Simulation summary

Within PBEsol, Cu2MnTiS4 (space group I-42m) (remark: not the ground state; doubtful) is found to have a reciprocal of the direction-averaged inverse hole effective mass of 0.508 m₀.
inverse perovskite Ca₃PbO (uniaxially strained by +1% along [110]) was studied in r²SCAN, where its strain energy per atom equals 0.728 meV per atom and its applied uniaxial stress (σ > 0 for tension) equals 1.159 GPa.
sarcopside-type Ni₃P₂O₈ (at a pressure of 3 GPa) was studied in LDA+U, where its largest atomic spin magnetic moment equals 1.728 μ_B.
Within PBEsol, Zn₂SSe (space group P3m1, #156) is found to have a lowest optical phonon frequency at Γ (imaginary shown as negative) of 59.59 cm-1.
Within TPSS, TaNbN2 (space group P-6m2) is found to have a mean density of states in a window of roughly ±0.2 eV centred on E_F of 0.067 states/eV per atom.
fluorite-type SiO2 (space group Fm-3m) was studied in LDA, where its heat of formation equals -2.09 eV/atom. Experimentally, SiO2 (alpha quartz, P3121) has a formation enthalpy of -910.94 kJ/mol.
Within PBE+U, Na₂Co₂C₂O₇ (space group Cc, #9) is found to have a V/N of 13.0 Å³/atom.
A sheet of TaS2 (+2% biaxial strain in its plane) was studied in PW91, where its mean density of states in a window of roughly ±0.2 eV centred on E_F equals 0.573 states/eV per atom.
Within optB88-vdW, WSTe (space group R3m, #160) is found to have a V/N of 22.1 Å³/atom.
Within PBE, LiBiHf₂O₆ (space group I4̄2m, #121) (at a pressure of 8 GPa) (remark: doubtful) is found to have a reciprocal of the direction-averaged inverse hole effective mass of 1.336 m₀.
Within PBEsol, CdZnTe₂ (space group P3m1, #156) is found to have a bulk elastic modulus of 44 GPa.
W3MoSe8 (space group Pmm2) was studied in LAK (remark: doubtful: it includes the strain energy of another functional's geometry), where its heat of formation equals -0.53 eV/atom.
In₂GeSiO₇ (space group Cm, #8) was studied in PBEsol, where its reciprocal of the direction-averaged inverse hole effective mass equals 1.944 m₀.
AuPdAl₄ (space group Cccm, #66) was studied in PBE (remark: doubtful: the average over energy may be far from the value at the Fermi level itself, and can even change the other way), where its mean density of states in a window of roughly ±0.4 eV centred on E_F equals 0.377 states/eV per atom.
Within PBEsol, GaInBN₃ (space group P3m1, #156) is found to have a reciprocal of the direction-averaged inverse hole effective mass of 0.358 m₀.
Within bond-order (force field), Cd₅Se₃Te₂ (space group Imm2, #44) ([100], [001] shear strain component = +2.25%) is found to have a strain energy per atom of 1.113 meV per atom and a shear stress τ of 0.537 GPa.
Within PBEsol, KRbPt2O3 (space group R-3m) is found to have a calculated density of 4.377 g/cc, an avg. NN distance r_NN of 2.294 Å, a unit cell dimension a of 6.635 Å, a unit-cell edge length c of 16.80 Å and a mean bond length between the Pt site and its 3 nearest neighbours of 1.934 Å.
InGaSbCl (space group P3m1, #156) (at a pressure of 2 GPa) was studied in vdW-DF-C09, where its mean density of states in a window of roughly ±0.2 eV centred on E_F equals 0.347 states/eV per atom.
YAlIn₂N₄ (space group Pmm2, #25) was studied in MACE-MPA-0 (machine-learned potential), where its heat of formation equals -0.49 eV/atom.
Within CHGNet 0.3.0 (machine-learned potential), half-Heusler ScPdSb is found to have a V/N of 21.8 Å³/atom.
Within LDA, Mg₂HgZnO₄ (space group Amm2, #38) (remark: doubtful) is found to have a reciprocal of the direction-averaged inverse hole effective mass of 0.822 m₀.
Cu₈SbAs₃ (space group Amm2, #38) was studied in r²SCAN, where its calculated E_g equals 0.00 eV.
Within PBEsol, MnNiP (space group P-62m) is found to have a unit cell dimension a of 5.781 Å, a unit-cell edge length c of 3.404 Å, a calculated density of 7.311 g/cc and an avg. NN distance r_NN of 2.233 Å.
An ultrathin sheet of NbSe₂ (niobium(IV) selenide) (in-plane ε_xx = ε_yy = +0.75%) was studied in GFN1-xTB (tight binding), where its mean density of states in a window of roughly ±0.2 eV centred on E_F equals 1.594 states/eV per atom, its strain energy per atom equals 0.630 meV per atom and its average in-plane stress (tensile positive) equals 0.406 N/m.
Na₃AgS₂ (space group Ibam, #72) (under biaxial strain of +0.5% in the (001) plane) was studied in RPBE, where its V/N equals 25.3 Å³/atom. In experiments on unstrained Na3AgS2 (Ibam), the volume is 23.06 Å³/atom (diffraction).
Within PBEsol, Sn4GeSi3 (space group R3m) is found to have a unit cell dimension a of 4.224 Å, a unit-cell edge length c of 42.23 Å, a calculated density of 4.823 g/cc, an avg. NN distance r_NN of 2.555 Å, a shortest center-to-vertex distance in the Ge coordination polyhedron of 2.525 Å and a longest Ge bond length in the first coordination shell of 2.647 Å.
Within MACE-MPA-0 (machine-learned potential), Ge₃Si₂C (space group P3m1, #156) is found to have a modulus of rigidity (Hill average) of 34.39 GPa, a Young's modulus (Voigt–Reuss–Hill average) of 90.78 GPa, an elastic stiffness constant C11 of 124.3 GPa, an elastic stiffness constant C12 of 56.75 GPa, an elastic stiffness constant C13 of 57.08 GPa and an elastic stiffness constant C33 of 174.0 GPa.
ferroelectric lithium metaniobate (relaxed from the Cc phase) was studied in PBEsol, where its heat of formation equals -2.68 eV/atom. Measurements on it find a formation enthalpy of -1342 kJ/mol (rhombohedral, powder, 298 K, oxide melt solution calorimetry with thermochemical cycle).
LuVAg (space group Fmm2, #42) (using the LuVCd cell parameters) was studied in PBE, where its magnetization M equals 0.00 Bohr magnetons per atom.
Within rev-vdW-DF2, MoReTe4 (space group P-6m2) is found to have a V/N of 25.5 Å³/atom.
A15 Cr₃Ge (uniaxially strained by -1% along [110]) was studied in PET-OMAD-S (machine-learned potential), where its strain energy per atom equals 1.181 meV per atom and its applied uniaxial stress (σ > 0 for tension) equals -3.267 GPa.
KBiZr₂O₆ (space group C2/m, #12) (under biaxial strain of -0.75% in the (010) plane) was studied in r²SCAN, where its strain energy per atom equals 0.984 meV per atom and its average of the two in-plane principal stresses (tension taken as positive) equals -1.149 GPa.